Relaxed structures from a DFT study of vanadium (V, which isn't a vacancy) on Al's site in MgAl2O4 (Fd-3m)

They can include metastable forms and reference structures, such as a clean host or a free molecule. Learned potentials proposed many of the starting structures, and made any amorphous part.

A periodic cell (Al23Mg12O48V, charge +2), relaxed in DD-RSH-CAM:
84
Lattice="-8.0847 -4.0424 4.0424 -4.0424 4.0424 8.0847 -4.0424 8.0847 -4.0424" pbc="T T T"
Al -4.051 6.108 -1.979
O -5.925 6.173 -1.911
O -9.997 3.926 -0.099
O -4.146 6.167 -0.116
O -5.939 7.964 -0.118
Al -2.02 2.021 0.009
Al -8.078 4.042 -0.005
Al -6.061 6.063 -0.001
O -3.921 1.908 0.114
O -6.184 4.163 0.118
O -7.977 5.961 0.116
Mg -7.052 1.002 1.012
Mg -11.111 5.084 1.013
Mg -7.035 9.134 0.969
O -3.919 0.112 1.903
O -10.255 1.868 1.87
O -2.133 1.907 1.907
O -7.984 4.159 1.915
O -6.198 5.954 1.91
Al -2.024 0.013 2.014
Al -4.04 2.022 2.021
Al -6.056 4.03 2.028
Al -8.072 6.019 1.978
O -8.203 -0.103 2.125
Al -10.061 -0.016 2.064
O -5.948 2.134 2.135
O -12.223 3.927 2.127
O -4.161 3.931 2.138
O -9.953 6.218 2.173
O -8.158 8.008 2.195
Mg -5.052 -1.003 3.01
Mg -9.096 3.001 3.028
Mg -5.011 7.037 2.995
O -8.198 -1.893 3.927
O -9.999 -0.103 3.922
O -4.159 2.134 3.928
O -5.952 3.924 3.93
Al -8.083 0 4.042
Al -6.061 2.022 4.032
Al -12.13 4.042 4.046
Al -4.04 4.042 4.041
O -8.161 6.237 3.963
O -9.93 8.009 3.967
V -8.085 8.084 4.042
O -10.21 4.158 4.14
O -12.009 5.961 4.147
Al -10.147 6.018 4.053
O -6.235 8.164 4.118
O -8.003 9.933 4.123
O -6.165 0.103 4.162
O -7.967 1.893 4.157
Mg -11.112 1.003 5.073
Mg -7.036 5.02 5.089
Mg -11.156 9.134 5.09
O -12.007 4.163 5.94
O -10.214 5.954 5.927
O -8.006 8.162 5.889
Al -6.106 0.017 6.019
O -7.962 0.102 5.96
O -6.171 1.887 5.954
O -3.928 4.16 5.954
Al -8.093 2.022 6.064
Al -10.097 4.03 6.069
Al -12.125 6.064 6.063
O -9.99 2.135 6.177
O -8.194 3.924 6.172
O -14.036 6.173 6.199
O -5.951 6.198 6.173
O -12.243 7.965 6.186
Mg -5.086 3.064 7.039
Mg -9.115 -1.003 7.072
Mg -9.13 7.036 7.115
O -8.196 2.134 7.965
O -9.987 3.931 7.963
O -12.241 6.166 7.979
Al -10.104 2.021 8.085
Al -8.084 4.042 8.085
Al -14.104 6.107 8.074
O -10.222 0.112 8.206
O -12.011 1.908 8.203
O -6.171 4.161 8.197
O -10.217 1.908 9.992
Al -10.111 0.012 10.101
Al -12.115 2.02 10.105

A periodic cell (Al23Mg12O48V, charge +1, net moment 1 μB), relaxed in DD-RSH-CAM with forces of up to 0.12 eV/Å left:
84
Lattice="-8.0847 -4.0424 4.0424 -4.0424 4.0424 8.0847 -4.0424 8.0847 -4.0424" pbc="T T T"
Al -4.039 6.099 -1.994
O -5.936 6.177 -1.909
O -9.987 3.937 -0.11
O -4.151 6.177 -0.11
O -5.947 7.968 -0.114
Al -2.02 2.021 0.005
Al -8.075 4.042 -0.008
Al -6.061 6.064 0
O -3.923 1.907 0.115
O -6.176 4.159 0.114
O -7.971 5.95 0.109
Mg -7.062 1.009 1.011
Mg -11.12 5.064 1.007
Mg -7.057 9.114 0.988
O -3.923 0.112 1.905
O -10.223 1.896 1.898
O -2.134 1.907 1.907
O -7.975 4.15 1.902
O -6.187 5.95 1.909
Al -2.022 0.006 2.019
Al -4.04 2.021 2.021
Al -6.059 4.036 2.023
Al -8.084 6.028 1.993
O -8.2 -0.106 2.132
Al -10.075 0.002 2.06
O -5.947 2.135 2.135
O -12.233 3.935 2.139
O -4.158 3.93 2.137
O -9.985 6.189 2.144
O -8.195 7.969 2.13
Mg -5.051 -1.009 3.019
Mg -9.088 3.021 3.035
Mg -5.03 7.054 3.013
O -8.2 -1.901 3.924
O -9.991 -0.107 3.932
O -4.157 2.135 3.927
O -5.95 3.925 3.929
O -8.2 6.158 3.921
O -9.969 7.978 3.935
Al -8.083 0 4.042
Al -6.06 2.022 4.037
Al -12.132 4.042 4.05
Al -4.04 4.043 4.041
Al -10.127 6.022 4.041
V -8.083 8.085 4.042
O -6.196 8.192 4.149
O -6.175 0.107 4.152
O -7.965 1.901 4.16
O -10.221 4.148 4.152
O -12.011 5.953 4.154
O -7.965 10.012 4.164
Mg -11.114 1.009 5.065
Mg -7.057 5.032 5.069
Mg -11.135 9.116 5.071
O -12.011 4.161 5.95
O -3.928 4.161 5.95
O -10.214 5.952 5.937
Al -6.09 -0.002 6.024
O -7.965 0.106 5.953
O -6.17 1.892 5.954
O -7.971 8.2 5.954
Al -8.086 2.021 6.065
Al -10.101 4.036 6.068
Al -12.125 6.064 6.063
O -9.989 2.135 6.179
O -8.195 3.924 6.177
O -14.036 6.175 6.19
O -5.953 6.193 6.173
O -12.239 7.967 6.177
Mg -9.104 -1.009 7.073
Mg -5.066 3.053 7.058
Mg -9.108 7.055 7.097
O -8.196 2.134 7.968
O -9.988 3.93 7.968
O -12.239 6.174 7.973
Al -10.104 2.021 8.085
Al -8.083 4.042 8.086
Al -14.123 6.105 8.086
O -10.22 0.112 8.201
O -12.012 1.909 8.2
O -6.173 4.16 8.197
O -10.219 1.908 9.99
Al -10.107 0.007 10.101
Al -12.122 2.022 10.104

A periodic cell (Al23Mg12O48V, net moment 2 μB), relaxed in DD-RSH-CAM:
84
Lattice="-8.0847 -4.0424 4.0424 -4.0424 4.0424 8.0847 -4.0424 8.0847 -4.0424" pbc="T T T"
Al -4.024 6.088 -2
O -5.94 6.178 -1.91
O -9.974 3.939 -0.12
O -4.158 6.19 -0.099
O -5.955 7.968 -0.113
Al -2.02 2.022 0.001
Al -8.071 4.042 -0.012
Al -6.061 6.064 0
O -3.926 1.906 0.116
O -6.168 4.16 0.113
O -7.965 5.937 0.099
Mg -7.074 1.012 1.011
Mg -11.129 5.034 0.996
Mg -7.069 9.101 0.999
O -3.927 0.113 1.908
O -10.196 1.927 1.927
O -2.136 1.907 1.908
O -7.963 4.146 1.89
O -6.183 5.949 1.91
Al -10.08 0.022 2.045
Al -2.021 0.001 2.023
Al -4.04 2.021 2.021
Al -6.059 4.042 2.019
Al -8.099 6.039 1.999
O -8.188 -0.112 2.146
O -5.945 2.135 2.134
O -4.153 3.93 2.134
O -10.011 6.158 2.115
O -8.222 7.943 2.056
O -12.244 3.939 2.152
Mg -5.051 -1.012 3.033
Mg -9.079 3.051 3.046
Mg -5.04 7.068 3.028
O -8.202 -1.913 3.923
O -9.978 -0.112 3.938
O -4.155 2.136 3.926
O -5.945 3.926 3.929
O -8.228 6.092 3.896
O -10.066 7.945 3.904
Al -8.082 0 4.042
Al -6.06 2.021 4.041
Al -4.039 4.042 4.04
Al -10.126 6.038 4.026
V -8.082 8.085 4.043
O -6.187 0.112 4.146
Al -12.136 4.043 4.054
O -7.964 1.913 4.161
O -10.234 4.146 4.162
O -12.026 5.937 4.16
O -6.099 8.225 4.18
O -7.938 10.078 4.188
Mg -11.114 1.012 5.051
Mg -7.069 5.04 5.055
Mg -11.125 9.101 5.057
O -7.978 0.112 5.938
O -3.927 4.159 5.946
O -10.214 5.949 5.942
Al -6.085 -0.022 6.039
O -6.171 1.897 5.953
O -12.011 4.16 5.957
O -7.943 8.227 6.029
Al -8.083 2.02 6.065
Al -10.105 4.042 6.066
Al -12.125 6.064 6.063
O -9.991 2.135 6.18
O -8.196 3.926 6.18
O -14.036 6.178 6.185
O -5.952 6.188 6.174
O -12.239 7.967 6.17
Mg -9.092 -1.012 7.074
Mg -5.054 3.045 7.071
Mg -9.097 7.069 7.085
O -8.199 2.136 7.97
O -9.991 3.93 7.972
O -12.225 6.19 7.966
Al -10.104 2.021 8.084
Al -8.085 4.042 8.086
Al -14.125 6.089 8.101
O -10.217 0.112 8.197
O -12.009 1.906 8.199
O -6.178 4.159 8.198
O -10.217 1.907 9.989
Al -10.102 0.001 10.103
Al -12.125 2.022 10.104

A periodic cell (Al23Mg12O48V, charge -1, net moment 3 μB), relaxed in DD-RSH-CAM with forces of up to 0.18 eV/Å left:
84
Lattice="-8.0847 -4.0424 4.0424 -4.0424 4.0424 8.0847 -4.0424 8.0847 -4.0424" pbc="T T T"
Al -4.008 6.091 -1.993
Al -6.061 8.08 -2.014
O -5.945 6.176 -1.912
O -9.953 3.953 -0.132
O -4.169 6.207 -0.077
O -5.969 7.968 -0.109
Al -2.018 2.023 -0.002
Al -8.061 4.042 -0.022
Al -6.062 6.063 0
O -3.927 1.903 0.117
O -6.153 4.159 0.109
O -7.955 5.92 0.076
Mg -7.089 1.013 1.011
Mg -11.138 5 0.987
Mg -7.088 9.086 1.016
O -3.931 0.112 1.909
O -2.138 1.907 1.91
O -7.951 4.132 1.87
O -6.178 5.951 1.912
Al -10.083 0.038 2.042
O -10.172 1.957 1.953
Al -4.04 2.021 2.021
Al -6.062 4.047 2.014
Al -8.115 6.037 1.992
O -8.264 7.899 1.968
O -5.943 2.136 2.131
O -4.15 3.931 2.133
O -10.036 6.128 2.089
O -8.172 -0.119 2.164
O -12.257 3.953 2.171
Mg -5.051 -1.013 3.048
Mg -5.056 7.084 3.047
Mg -9.069 3.085 3.055
O -8.202 -1.929 3.922
O -4.154 2.14 3.925
O -5.942 3.928 3.928
O -8.267 6.005 3.858
O -10.157 7.899 3.86
O -9.962 -0.119 3.952
Al -8.083 0 4.042
Al -6.062 2.02 4.044
Al -4.039 4.043 4.041
Al -10.133 6.036 4.01
V -8.083 8.085 4.042
O -6.204 0.119 4.132
Al -12.146 4.042 4.064
O -7.963 1.929 4.162
O -10.254 4.132 4.174
O -12.049 5.92 4.171
O -6.009 8.271 4.224
O -7.899 10.165 4.226
Mg -11.114 1.014 5.036
Mg -7.083 5.054 5.042
Mg -11.109 9.086 5.037
O -7.993 0.119 5.921
O -3.926 4.156 5.944
O -10.213 5.951 5.947
Al -6.082 -0.038 6.042
O -6.173 1.905 5.952
O -12.016 4.159 5.971
Al -8.081 2.02 6.063
Al -10.111 4.047 6.063
Al -12.125 6.064 6.063
Al -14.139 8.08 6.064
O -7.901 8.27 6.116
O -9.993 2.136 6.182
O -8.197 3.928 6.183
O -14.037 6.176 6.18
O -5.95 6.18 6.175
O -12.234 7.968 6.155
Mg -9.077 -1.014 7.073
Mg -5.04 3.031 7.085
Mg -9.077 7.083 7.069
O -8.2 2.139 7.971
O -9.992 3.931 7.975
O -12.201 6.207 7.956
Al -10.104 2.021 8.085
Al -8.084 4.042 8.086
Al -14.117 6.091 8.117
O -10.216 0.112 8.194
O -12.008 1.903 8.198
O -6.181 4.156 8.199
O -10.214 1.907 9.987
Al -12.127 2.023 10.106

A periodic cell (Al23Mg12O48V, charge -2), relaxed in DD-RSH-CAM:
84
Lattice="-8.0847 -4.0424 4.0424 -4.0424 4.0424 8.0847 -4.0424 8.0847 -4.0424" pbc="T T T"
Al -3.991 6.119 -1.97
Al -6.076 8.086 -1.997
O -5.952 6.204 -1.891
O -9.907 3.983 -0.155
O -4.178 6.226 -0.056
O -6.002 7.982 -0.078
Al -2.027 2.013 -0.016
Al -8.035 4.054 -0.05
Al -6.068 6.078 0.007
O -3.933 1.905 0.104
O -6.13 4.165 0.098
O -7.944 5.91 0.057
Mg -7.098 1.017 1.01
Mg -11.177 4.935 0.951
Mg -7.128 9.084 1.087
O -7.937 4.128 1.848
O -3.945 0.116 1.909
O -2.149 1.908 1.907
O -6.182 5.947 1.908
O -8.345 7.834 1.869
Al -10.093 0.069 2.034
O -10.13 1.986 1.997
Al -4.046 2.021 2.02
Al -6.058 4.055 2.003
Al -8.147 6.025 1.983
O -10.082 6.066 2.046
O -5.946 2.139 2.126
O -4.148 3.928 2.131
O -8.177 -0.128 2.156
O -12.282 3.983 2.22
Mg -5.054 -1.02 3.056
Mg -9.059 3.132 3.068
Mg -5.106 7.105 3.068
O -8.311 5.976 3.818
O -10.261 7.833 3.782
O -8.218 -1.944 3.909
O -4.167 2.137 3.93
O -5.954 3.937 3.916
O -9.971 -0.128 3.951
Al -8.104 0.001 4.023
Al -6.082 2.024 4.038
Al -4.048 4.039 4.045
Al -10.146 6.025 3.98
V -8.145 8.197 3.985
O -6.239 0.118 4.097
O -7.984 1.94 4.144
Al -12.178 4.053 4.093
O -10.28 4.128 4.19
O -12.071 5.909 4.185
O -5.983 8.332 4.249
O -7.813 10.338 4.315
Mg -11.118 1.016 5.03
Mg -7.108 5.086 5.02
Mg -11.041 9.084 5
O -8.031 0.118 5.888
O -6.213 1.911 5.914
O -3.931 4.147 5.943
O -10.22 5.947 5.946
Al -6.121 -0.077 6.006
Al -8.09 2.023 6.046
O -12.029 4.164 5.997
Al -10.125 4.055 6.069
Al -12.121 6.078 6.061
O -12.205 7.981 6.126
Al -14.125 8.086 6.052
O -7.878 8.332 6.146
O -10.002 2.138 6.181
O -8.212 3.937 6.174
O -14.02 6.204 6.177
O -5.963 6.184 6.164
Mg -9.061 7.105 7.021
Mg -9.071 -1.02 7.073
Mg -5.03 2.944 7.098
O -12.184 6.226 7.95
O -8.197 2.137 7.961
O -9.997 3.928 7.98
Al -10.108 2.021 8.081
Al -8.083 4.039 8.08
Al -14.097 6.12 8.138
O -10.219 0.116 8.183
O -12.023 1.905 8.195
O -6.185 4.147 8.196
O -10.22 1.908 9.978
Al -12.144 2.013 10.101

A periodic cell (Al23Mg12O48V, charge -2, net moment 2 μB), relaxed in DD-RSH-CAM with forces of up to 0.16 eV/Å left:
84
Lattice="-8.0847 -4.0424 4.0424 -4.0424 4.0424 8.0847 -4.0424 8.0847 -4.0424" pbc="T T T"
Al -4.005 6.091 -1.996
Al -6.061 8.08 -2.013
O -5.942 6.178 -1.906
O -9.952 3.952 -0.132
O -4.167 6.206 -0.08
O -5.967 7.97 -0.108
Al -2.017 2.025 -0.003
Al -8.06 4.042 -0.023
Al -6.061 6.065 0
O -3.924 1.902 0.118
O -6.156 4.16 0.107
O -7.954 5.919 0.079
Mg -7.084 1.016 1.01
Mg -11.143 4.998 0.981
Mg -7.086 9.092 1.021
O -3.928 0.113 1.908
O -2.138 1.904 1.908
O -7.951 4.134 1.868
O -6.181 5.947 1.905
Al -10.083 0.045 2.042
O -10.167 1.967 1.959
Al -4.041 2.021 2.021
Al -6.06 4.046 2.012
Al -8.119 6.039 1.995
O -8.268 7.898 1.956
Al -10.126 8.04 1.999
O -5.943 2.137 2.134
O -4.151 3.929 2.134
O -10.041 6.117 2.084
O -8.173 -0.114 2.164
O -12.256 3.953 2.173
Mg -5.05 -1.016 3.043
Mg -5.061 7.078 3.045
Mg -9.064 3.087 3.06
O -8.201 -1.924 3.923
O -4.157 2.141 3.924
O -5.941 3.925 3.924
O -8.267 5.988 3.858
O -10.169 7.896 3.857
O -9.961 -0.114 3.952
Al -8.082 0 4.043
Al -6.064 2.017 4.045
Al -4.039 4.044 4.041
Al -10.13 6.037 4.006
V -8.082 8.085 4.043
O -6.203 0.114 4.131
Al -12.148 4.042 4.064
O -7.964 1.925 4.161
O -10.257 4.132 4.174
O -12.046 5.92 4.17
O -5.995 8.272 4.227
O -7.899 10.181 4.226
Mg -11.114 1.016 5.042
Mg -7.075 5.055 5.049
Mg -11.104 9.092 5.038
O -7.993 0.114 5.922
O -6.176 1.897 5.949
O -3.922 4.159 5.944
O -10.219 5.947 5.943
O -12.017 4.159 5.968
Al -8.079 2.017 6.062
Al -10.112 4.046 6.064
Al -12.125 6.063 6.064
Al -14.138 8.082 6.062
O -7.898 8.274 6.13
O -9.99 2.137 6.183
O -8.201 3.926 6.183
O -14.031 6.18 6.183
O -5.946 6.187 6.178
O -12.233 7.968 6.158
Mg -9.082 -1.017 7.074
Mg -5.048 3.03 7.078
Mg -9.079 7.078 7.064
O -8.202 2.139 7.968
O -9.992 3.929 7.974
O -12.205 6.207 7.957
Al -10.105 2.021 8.085
Al -8.084 4.042 8.085
Al -14.121 6.089 8.121
O -10.216 0.112 8.195
O -12.007 1.904 8.2
O -6.182 4.16 8.204
O -10.217 1.906 9.988
Al -12.127 2.025 10.107
